RbAu3Ga2 (Pnma): theory against experiment

Volume: calculated: DFT (r2SCAN) 22.21 Å³/atom | lab: 21.82 Å³/atom (293 K, diffraction)